First-principles data

PBEsol, at 300 K with vibrations predicts that Lu2O2(SO4) (space group C2/c) has an atomic volume at 300 K with phonon contributions (PBEsol) of 11.27 Å^3/atom. PBEsol, at 300 K with vibrations gives NaHoO2 (space group R-3m) an atomic volume at 300 K with phonon contributions (PBEsol) of 13.73 Å^3/atom. PBEsol, at 300 K with vibrations predicts that Be2TcN3 (space group No. 194) has an atomic volume at 300 K with phonon contributions (PBEsol) of 8.18 Å^3/atom. PBEsol, at 300 K with vibrations predicts that Rb2NiBr6 (space group No. 225) has an atomic volume at 300 K with phonon contributions (PBEsol) of 30.46 Å^3/atom. PBEsol, at 300 K with vibrations gives beta-tantalum oxynitride an atomic volume at 300 K with phonon contributions (PBEsol) of 10.65 Å^3/atom. As measured, it has a volume of 10.76 Å³/atom (diffraction). PBEsol, at 300 K with vibrations predicts that LaTiSbO6 (space group No. 149) has an atomic volume at 300 K with phonon contributions (PBEsol) of 13.62 Å^3/atom. PBEsol, at 300 K with vibrations gives YBS3 (space group No. 33) an atomic volume at 300 K with phonon contributions (PBEsol) of 18.61 Å^3/atom. PBEsol, at 300 K with vibrations gives CaRh3B2 (space group No. 191) an atomic volume at 300 K with phonon contributions (PBEsol) of 12.94 Å^3/atom. In experiments on it, the volume is 12.98 Å³/atom (diffraction). PBEsol, at 300 K with vibrations gives PaPbSb (space group No. 129) an atomic volume at 300 K with phonon contributions (PBEsol) of 27.41 Å^3/atom. PBEsol, at 300 K with vibrations gives silicon (Si) (space group No. 10) an atomic volume at 300 K with phonon contributions (PBEsol) of 22.42 Å^3/atom. In experiments on Si (Fd-3m), the volume is 20.02 Å³/atom (diffraction). PBEsol, at 300 K with vibrations predicts that NiBe3Al2 (space group No. 63) has an atomic volume at 300 K with phonon contributions (PBEsol) of 10.50 Å^3/atom. PBEsol, at 300 K with vibrations gives dolomite-type SrSn(BO3)2 an atomic volume at 300 K with phonon contributions (PBEsol) of 11.99 Å^3/atom. In the lab, it shows a volume of 11.82 Å³/atom (diffraction). PBEsol, at 300 K with vibrations gives Ac2Ti2As2O3 (space group No. 139) an atomic volume at 300 K with phonon contributions (PBEsol) of 18.28 Å^3/atom. PBEsol, at 300 K with vibrations predicts that La2SnTe3 (space group No. 137) has an atomic volume at 300 K with phonon contributions (PBEsol) of 30.85 Å^3/atom. PBEsol, at 300 K with vibrations predicts that half-Heusler LiMgP has an atomic volume at 300 K with phonon contributions (PBEsol) of 18.05 Å^3/atom. PBEsol, at 300 K with vibrations predicts that Cs2TlGaF6 (space group No. 225) has an atomic volume at 300 K with phonon contributions (PBEsol) of 19.53 Å^3/atom. PBEsol, at 300 K with vibrations predicts that Rb2Pt3Se4 (space group No. 69) has an atomic volume at 300 K with phonon contributions (PBEsol) of 27.61 Å^3/atom. PBEsol, at 300 K with vibrations predicts that EuRhH3 (space group No. 221) has an atomic volume at 300 K with phonon contributions (PBEsol) of 10.29 Å^3/atom. PBEsol, at 300 K with vibrations gives BaIn2O4 (space group P21/m) an atomic volume at 300 K with phonon contributions (PBEsol) of 16.42 Å^3/atom. Experimentally, BaIn2O4 (P21/c) has a volume of 14.68 Å³/atom (diffraction). PBEsol, at 300 K with vibrations gives matlockite-type BaIF (space group P4/nmm) an atomic volume at 300 K with phonon contributions (PBEsol) of 28.49 Å^3/atom. Experiment gives it a volume of 28.74 Å³/atom (diffraction). PBEsol, at 300 K with vibrations predicts that ordered Sn0.2Ge0.8Te (space group No. 160) has an atomic volume at 300 K with phonon contributions (PBEsol) of 27.33 Å^3/atom. PBEsol, at 300 K with vibrations gives BaNi2Ge2 (space group C2/m) an atomic volume at 300 K with phonon contributions (PBEsol) of 20.01 Å^3/atom. PBEsol, at 300 K with vibrations predicts that Rh4Pt2Al7 (space group No. 166) has an atomic volume at 300 K with phonon contributions (PBEsol) of 14.30 Å^3/atom. PBEsol, at 300 K with vibrations gives Zr6RuSn2 (space group P-62m) an atomic volume at 300 K with phonon contributions (PBEsol) of 21.35 Å^3/atom. PBEsol, at 300 K with vibrations predicts that Mg4Ni6SiP (space group No. 166) has an atomic volume at 300 K with phonon contributions (PBEsol) of 12.86 Å^3/atom. PBEsol, at 300 K with vibrations gives YRh2Ge2 (space group No. 139) an atomic volume at 300 K with phonon contributions (PBEsol) of 17.24 Å^3/atom. In the lab, it shows a volume of 17.18 Å³/atom (diffraction). PBEsol, at 300 K with vibrations gives BaSiN2 (space group No. 64) an atomic volume at 300 K with phonon contributions (PBEsol) of 15.11 Å^3/atom. Experiment gives it a volume of 15.09 Å³/atom (150 K, diffraction). PBEsol, at 300 K with vibrations gives ordered CuBSe0.5S1.5 (space group No. 5) an atomic volume at 300 K with phonon contributions (PBEsol) of 14.57 Å^3/atom. PBEsol, at 300 K with vibrations predicts that Al2SiCN2 (space group No. 160) has an atomic volume at 300 K with phonon contributions (PBEsol) of 10.54 Å^3/atom. PBEsol, at 300 K with vibrations predicts that K2SrP4O12 (space group No. 82) has an atomic volume at 300 K with phonon contributions (PBEsol) of 15.31 Å^3/atom. Experiment gives K2SrP4O12 (I-4) a volume of 14.74 Å³/atom (296 K, diffraction). PBEsol, at 300 K with vibrations gives YB12 (space group Fm-3m) an atomic volume at 300 K with phonon contributions (PBEsol) of 8.08 Å^3/atom. As measured, it has a volume of 8.11 Å³/atom (diffraction). PBEsol, at 300 K with vibrations predicts that LaAgAu (space group No. 62) has an atomic volume at 300 K with phonon contributions (PBEsol) of 23.48 Å^3/atom.